Calculated properties

formula; symmetry; system; expt.; theory; result
TiV₅W₆; No. 71; (001) surface, 6.5 Å thick film; -; DFT-r2SCAN; "average nearest-neighbor distance 2.633 Å; extent of the slab's atomic coordinates along the surface normal 4.363 Å; min. internuclear distance 2.607 Å"
TmMn₂Ge₂; No. 139; -; ordered moment = 6.63 μB (polycrystal, for Tm, 2 K, neutron powder diffraction); DFT-r2SCAN; "density of states N(E) averaged over approximately E_F ± 0.2 eV 0.816 states/eV per atom; spin polarisation near the Fermi level -63.77 %; max. atomic spin moment m_s 3.831 μ_B"
K₄ZnSb₂; No. 166; (112̄0) surface, 11.9 Å thick film; -; HSE12; computed smallest valence-to-conduction band gap at the same k-point 1.346 eV
MnFeCo3Pd3; C2/m; -; -; MACE-MPA-0 (machine-learned potential); Debye temperature Θ_D from the average sound velocity 396.8 K